DFT results

monoclinic ordered In₀.₂₅Al₀.₂₅Ga₀.₅As₀.₇₅Sb₀.₂₅ (space group Cm, no. 8) was studied in PBEsol, where its mean distance from Ga to its 4 nearest neighbours equals 2.527 Å and its mean distance from Al to its 4 nearest neighbours equals 2.523 Å.

Measurements on In2Si2O7 (C2/m) find a volume of 11.89 Å³/atom (300 K, diffraction). thortveitite-type In₂Si₂O₇ was studied in LDA, where its volume equals 11.6 Å³/atom.

The (010) face of monoclinic GeSi₂N₄ (space group P2₁/m, no. 11) (film thickness 4.4 Å) was studied in HSE06@PBE, where its ionization potential equals 6.78 eV.

Within PBEsol, the (110) surface of L10 PtFe (space group P4/mmm) (7.6 Å film) is found to have a surface energy of 2.57 J/m2.

Within PBE, the (11-20) face of trigonal Y₂O₂S (film thickness 5.7 Å) is found to have an ionization potential of 4.19 eV.

A sulfur substitutional on arsenic in orthorhombic ordered NbAs₀.₅P₀.₅ (space group Imm2, no. 44) (site fraction 1/9) was studied in optB88-vdW, where its density of states within about 0.4 eV of the Fermi level equals 0.298 states/eV per atom.

The (100) surface of Li2CrF6 (space group P42/mnm) (9.1 Å film) was studied in PBEsol, where its magnetic moment equals 0.22 μB/atom.

The (100) surface of Ga2NP (space group Pmn21) (7.0 Å film) was studied in PW91 (remark: doubtful: it includes the strain energy of another functional's geometry), where its surface energy equals 0.61 J/m2.

Within PET-OMat-S (machine-learned potential), the (11-20) surface of FePd (space group R-3m) (8.0 Å film) is found to have a surface energy of 1.74 J/m2.

Within PBE, monoclinic MgSiO₃ (space group C2/m, no. 12) is found to have a shortest distance between two atoms of 1.605 Å.

A nitrogen substitutional on carbon (site 2 of 3) in trigonal SiGe₅C₆ (space group P31m, no. 157) (site fraction 1/18) was studied in r2SCAN+rVV10 (remark: doubtful: it includes the strain energy of another functional's geometry), where its substitution energy equals 0.76 eV.

A neutral Si vacancy (site 1 of 3) in HfSiC2 (space group P3m1) (36-atom cell) was studied in r2SCAN, where its mean outward shift of the defect site's first shell of neighbours equals 0.378 Å and its largest shift of a host atom equals 0.457 Å.